First-principles data

Calculations on AgScSe2 (P-3m1, trigonal) with rev-vdW-DF2 yield a mean atomic volume of 21.8 Å³ per atom.
Experimentally, unstrained ZnO (P63mc) has a volume of 11.90 Å³/atom (293 K, diffraction). With DFT-PBE, we obtain for zinc(II) oxide (+2% isotropic strain within the (0001) plane) a mean atomic volume of 12.7 Å³ per atom.
With DFT-PBE, we obtain for Zr3TiN4 (I4/mmm, tetragonal) a mean atomic volume of 11.6 Å³ per atom.
Experimentally, YB2 (P6/mmm) has a volume of 12.12 Å³/atom (diffraction). With DFT-PBE, we obtain for AlB2-type YB2 (P6/mmm) a mean atomic volume of 12.1 Å³ per atom.